| compound | space group | case | expt. | theory | remark | calculated smallest valence-to-conduction band gap at the same k-point [eV] |
|---|---|---|---|---|---|---|
| rhombohedral BiAlSe3 | R3c | - | - | GGA-PBE | - | 1.183 |
| trigonal MoSeTe | P-3m1 | - | - | r²SCAN+rVV10 | - | 1.377 |
| beta-quartz GeO2 | - | - | GeO2 (rutile, P42/mnm): band gap 4.68 eV (10 K, optical absorption) | PBE+D3(BJ) | - | 3.164 |
| Ba2BiSbO6 | R-3 | - | - | HSE | - | 3.823 |
| cubic SrCaHfZrO6 | F-43m | - | - | HSE06@PBE | - | 5.385 |
| ZnCdNb2O7 | Imma | - | - | HSE06@PBE | - | 3.755 |
| tetragonal BaPbHf2O6 | I4mm | - | - | PW91 | - | 3.729 |
| 4H-SiC | P63mc | (0001)-plane biaxial strain: -0.8% | unstrained SiC (cubic, F-43m): smallest direct gap 6.0 eV (300 K) | HSE06@PBE | - | 4.395 |
| cubic TaMnIrAl | F-43m | - | - | RPBE | doubtful: the gap is so narrow that the bands may be crossed or inverted | 0.431 |
| Sr2TiSnO6 | Pmm2 | - | - | GW (G₀W₀@PBE) | - | 4.477 |
| hexagonal ordered Li3P0.5As0.5 | P-6m2 | (10-10)-plane biaxial strain: +1.5% | - | GGA-PBEsol | - | 1.722 |
| c-BP | - | - | BP (F-43m): smallest direct gap 4.25 eV (film, photo- and electroreflectance) | HSE06@PBE | - | 4.326 |